DFT results

Formula & Space group & System & Method & Remark & Result & experiment \\
\hline
Bi2Ge3O9 & P6_3/m & Si-on-O substitution (next to 1 Ge), 1 out of 18 & PBEsol+D3(BJ) & - & calculated largest energy gap near the Fermi level 1.336 eV; calculated energy gap between occupied and unoccupied states 1.336 eV & - \\
Mo2SSe2Te & Pmn21 & - & rVV10 & - & calculated largest energy gap near the Fermi level 0.512 eV; calculated energy gap between occupied and unoccupied states 0.512 eV & - \\
CdCN2 & R-3m & - & HSE12s & - & calculated largest energy gap near the Fermi level 3.746 eV; calculated energy gap between occupied and unoccupied states 3.746 eV & - \\
Ga4In2Te5Se & - & atomically thin sheet & hybrid DFT (HSE06) & - & calculated largest energy gap near the Fermi level 2.151 eV; calculated energy gap between occupied and unoccupied states 2.151 eV & - \\
Zn2Sn3CdO6 & Cm & neutral O self-interstitial, 24-atom supercell & LMBJ & - & calculated largest energy gap near the Fermi level 2.942 eV; calculated energy gap between occupied and unoccupied states 2.942 eV & - \\
GaPt2Ti2Sb & I-42d & vanadium-on-Ti substitution, 1 out of 8 & hybrid DFT (HSE06) & - & calculated largest energy gap near the Fermi level 1.095 eV; calculated energy gap between occupied and unoccupied states 1.095 eV; total magnetic moment per cell 1 μ_B; max. atomic spin moment m_s 1.810 μ_B & - \\
HgAg2O4 & I4_1/a & neutral Ag vacancy, 28-atom supercell & DFT (r2SCAN) & - & calculated largest energy gap near the Fermi level 0.312 eV; calculated energy gap between occupied and unoccupied states 0.000 eV & - \\
AlWO4 & C2/m & - & DD-RSH-CAM & - & calculated largest energy gap near the Fermi level 3.070 eV; calculated energy gap between occupied and unoccupied states 3.070 eV & - \\
ThRu4P12 & Im-3 & Si substituting for P, 1 in 24 & LMBJ & - & calculated largest energy gap near the Fermi level 0.212 eV; calculated energy gap between occupied and unoccupied states 0.000 eV & - \\
K2P3 & Fmmm & As-on-P substitution (8-fold site), doped with 16.7% arsenic & hybrid DFT (HSE06) & - & calculated largest energy gap near the Fermi level 1.242 eV; calculated energy gap between occupied and unoccupied states 1.242 eV & - \\
Sn2GeSi5 & P3m1 & - & B3PW91 & - & calculated largest energy gap near the Fermi level 0.674 eV; calculated energy gap between occupied and unoccupied states 0.674 eV & - \\
HgCdMgS3 & Cm & neutral Hg vacancy (site 2 of 2), 24-atom supercell & hybrid DFT (HSE06) & - & calculated largest energy gap near the Fermi level 1.295 eV; calculated energy gap between occupied and unoccupied states 0.000 eV; total magnetic moment per cell 2 μ_B; max. atomic spin moment m_s 0.451 μ_B & - \\
ZnGaInO4 & R3m & Sc-on-Ga substitution, 1 out of 7 & RS-DDH & - & calculated largest energy gap near the Fermi level 3.793 eV; calculated energy gap between occupied and unoccupied states 3.793 eV & undoped ZnGaInO4 (R-3m): band gap = 3.5 eV (single crystal) \\
cubic SrTiO3 & Pm-3m & Ir substituting for Sr, 1 in 8 & hybrid DFT (HSE06) & doubtful: the cell's symmetry or starting geometry may have kept it from a lower structure & calculated largest energy gap near the Fermi level 2.405 eV; calculated energy gap between occupied and unoccupied states 2.405 eV; total magnetic moment per cell 3 μ_B; max. atomic spin moment m_s 2.526 μ_B & undoped SrTiO3 (cubic perovskite, Pm-3m): band gap = 3.2 eV \\
TaK7As4 & Pmn2_1 & neutral Kr in an interstitial position, 24-atom supercell & DFT (r2SCAN) & - & calculated largest energy gap near the Fermi level 1.671 eV; calculated energy gap between occupied and unoccupied states 1.671 eV & undoped TaK7As4 (Pmn21): band gap = 1.8 eV \\
CrSiTe3 & R-3 & Ge-on-Si substitution, 1 out of 6 & hybrid DFT (HSE06) & - & calculated largest energy gap near the Fermi level 0.785 eV; calculated energy gap between occupied and unoccupied states 0.785 eV; total magnetic moment per cell 18 μ_B; max. atomic spin moment m_s 3.448 μ_B & undoped CrSiTe3 (layered rhombohedral R-3): band gap = 0.4 eV (single crystal, 300 K, UV-visible absorption) \\
Sr3SbBr3 & Pm-3m & - & B1WC & - & calculated largest energy gap near the Fermi level 2.356 eV; calculated energy gap between occupied and unoccupied states 2.356 eV & - \\
Mg2HgZn3S6 & Cm & neutral Zn vacancy (site 3 of 3), 36-atom cell & DFT (PBEsol) & - & calculated largest energy gap near the Fermi level 1.210 eV; calculated energy gap between occupied and unoccupied states 1.210 eV & - \\
In6P5As & P-4m2 & S-on-P substitution (site 2 of 3), 1 out of 10 & hybrid DFT (HSE06) & - & calculated largest energy gap near the Fermi level 0.816 eV; calculated energy gap between occupied and unoccupied states 0.000 eV & - \\
CdZn3Te4 & P-4m2 & Sb substituting for Te (next to 2 Cd and 2 Zn), 1 in 16 & DFT (PBEsol) & - & calculated largest energy gap near the Fermi level 0.790 eV; calculated energy gap between occupied and unoccupied states 0.000 eV & - \\
K4HClBr2 & P2/m & - & HISS & - & calculated largest energy gap near the Fermi level 5.231 eV; calculated energy gap between occupied and unoccupied states 5.231 eV & - \\
zinc-blende InSb & F-43m & Y substituting for In, 1 in 16 & hybrid DFT (HSE06) & - & calculated largest energy gap near the Fermi level 0.667 eV; calculated energy gap between occupied and unoccupied states 0.667 eV & undoped InSb (sphalerite, F-43m): band gap = 0.18 eV (at Γ) \\
ordered HfS1.5Se0.5 & Pm & - & rVV10 & - & calculated largest energy gap near the Fermi level 0.785 eV; calculated energy gap between occupied and unoccupied states 0.785 eV & - \\
Cu2CdSiS4 & Pmn21 & Bi substituting for Cd, 1 in 4 & hybrid DFT (HSE06) & - & calculated largest energy gap near the Fermi level 1.189 eV; calculated energy gap between occupied and unoccupied states 1.189 eV; total magnetic moment per cell 1 μ_B; max. atomic spin moment m_s 0.399 μ_B & undoped Cu2CdSiS4 (Pmn21): optical gap = 2.52 eV (at an unstated temperature, by diffuse reflectance spectroscopy) \\